- hydrogen [Pa-3, #205], under 4 GPa: SCAN+rVV10 (remark: doubtful: the pseudopotential, basis or grid may have caused an error) volume 6 Å³ per atom
- MgZr<sub>2</sub>O<sub>5</sub> [Cmcm, #63]: DFT-r2SCAN volume 13 Å³ per atom
- NaFeI<sub>4</sub> [I-4, #82]: PET-OMat-S (machine-learned potential) volume 50 Å³ per atom
- YOs<sub>2</sub>P<sub>2</sub> [I4/mmm, #139]: SG4 volume 16 Å³ per atom
- MgZr<sub>3</sub>Pt<sub>2</sub>AuAl<sub>2</sub> [Amm2, #38]: DFT-PBEsol volume 18 Å³ per atom
- B2 ruthenium monoaluminide, (110) biaxial strain, ε = -1.5%: DFT-PBEsol volume 13 Å³ per atom [experimental value: unstrained RuAl (Pm-3m): volume 13.39 Å³/atom (diffraction)]
- NbPd<sub>2</sub> [I4/mmm, #139]: vdW-DF volume 17 Å³ per atom
- La3ZnIn2 [P4/mmm]: SCAN+rVV10 volume 29 Å³ per atom
- rock-salt scandium monosulphide [Fm-3m, #225]: DFT-r2SCAN volume 18 Å³ per atom [experimental value: volume 17.23 Å³/atom (diffraction)]
- ZrSn<sub>2</sub> [I4/mcm, #140]: DFT-HSE06 volume 26 Å³ per atom
- W<sub>3</sub>Fe<sub>5</sub> [P4/mmm, #123]: DFT-PBEsol volume 13 Å³ per atom
- TiAuZnAl [Pmmm, #47]: MS2 volume 15 Å³ per atom